According to GGA-PBEsol, Zn2Si (space group Fm-3m) has a heat of formation of 0.11 eV atom⁻¹.
At the GGA-PBEsol level, Fr2CsCuF6 (space group Fm-3m) shows a bulk elastic modulus of 35 GPa.
At the rev-vdW-DF2 level, Rb2PdF5 (space group P4/mmm) shows a heat of formation of -2.20 eV atom⁻¹.
According to GGA-PBEsol, CaAg2SiS4 (space group I222) has a calculated E_g (direct) of 0.762 eV.
According to r2SCAN meta-GGA, Fe2CrCSn (space group P4/mmm) (-3% uniaxial strain along [001]) has a lowest optical-branch frequency at the BZ center (negative for an imaginary mode) of 165.1 cm-1.
In the lab, V3Si (Pm-3n) shows a volume of 13.24 Å³/atom (diffraction). According to HSE06 hybrid DFT, trivanadium silicide (space group P4/mmm) has a mean atomic volume of 12.8 Å³ per atom.
According to HSE06 hybrid DFT, YZrPb (space group P4/nmm) has a lowest optical-branch frequency at the BZ center (negative for an imaginary mode) of 64.85 cm-1.
Experimentally, TiFe2Al (phase not stated) has a saturation moment per atom of 0.0275 μB (4.2 K). At the GGA-PBEsol level, L21 TiFe2Al shows a magnetization M of 0.23 μB per atom.